DFT results

1T-Nb₂CS₂ in P3̄m1, No. 164 / r2SCAN+D4 / volume 16.2 Å³ per atom; vs expt.: volume 15.82 Å³/atom (diffraction)
copper zinc sulfide (Cu₂Zn₂S₃) in P6̄m2, No. 187 / DFT (r2SCAN) / volume 19.4 Å³ per atom
Na2ZnO2 in Pbcn / DFT (r2SCAN) / volume 12.9 Å³ per atom
radium barium oxide (Ra₇Ba₂₅O₃₂) in Pm3̄m, No. 221 / DFT (r2SCAN) / volume 21.8 Å³ per atom
ScCu4Al6Si2H in Imm2 / DFT (r2SCAN) / volume 13.6 Å³ per atom
zirconium iridium boride (ZrIr₃B₄) in P6₃/m, No. 176 / DFT (r2SCAN) / volume 11.0 Å³ per atom
Zr₂ReTc intermetallic in Fm3̄m, No. 225 / r2SCAN+rVV10 / volume 17.6 Å³ per atom
ScTi intermetallic in P4/mmm, No. 123 / DFT (r2SCAN) / volume 21.4 Å³ per atom
Pb₆SiI₁₄ in R3̄, No. 148 / rev-vdW-DF2 / volume 41.5 Å³ per atom
ThGeTe in I4/mmm / DFT-PBEsol / volume 26.3 Å³ per atom
AuThN in R-3m / r2SCAN+rVV10 / volume 20.6 Å³ per atom
RaBaO2 in R-3m / DFT (r2SCAN) / volume 22.4 Å³ per atom